MgZn3Hf4N8 (C2)
functional: HSE06
computed VBM–CBM gap: 3.34 eV

tetragonal Fe2InSi (iron indium silicide) (P4/mmm), NSP calculation
functional: HSE06
computed VBM–CBM gap: 0.00 eV

tetragonal BaCu2O2 (barium copper oxide) (I41/amd), +1.5% biaxial strain parallel to (110)
functional: HSE06
computed VBM–CBM gap: 2.81 eV

BaAlBO3F2 (P63/m)
functional: AM05
computed VBM–CBM gap: 6.35 eV
measured: BaAlBO3F2 (P-62c): optical gap 7.52 eV (UV absorption edge)

tetragonal CdSiP2 (I-42d), +1.5% biaxial strain parallel to (001)
functional: RS-DDH
computed VBM–CBM gap: 1.80 eV
measured: unstrained CdSiP2 (chalcopyrite, I-42d): band gap 2.2 eV (0 K)

Cd3Pb5O8 (Cm)
functional: GW (G0W0 from r2SCAN)
computed VBM–CBM gap: 2.60 eV

monoclinic K2ZrTiO6 (potassium zirconium titanium oxide) (Cm)
functional: HSE06
computed VBM–CBM gap: 3.86 eV

monoclinic Mg2LuSbO6 (C2/m)
functional: PBE0
computed VBM–CBM gap: 4.98 eV

cubic TiRh2Ga intermetallic (Fm-3m)
functional: PBEsol
computed VBM–CBM gap: 0.00 eV

cubic NaCaTlSi (sodium calcium thallium silicide) (F-43m)
functional: HSE06
computed VBM–CBM gap: 0.31 eV

orthorhombic MnFe5PtPd intermetallic (Amm2)
functional: PBEsol+SOC
computed VBM–CBM gap: 0.00 eV

hexagonal NbC (niobium carbide) (P-6m2)
functional: r²SCAN
computed VBM–CBM gap: 0.00 eV
measured: NbC (NaCl type, Fm-3m): band gap 0 eV (a metal, no gap)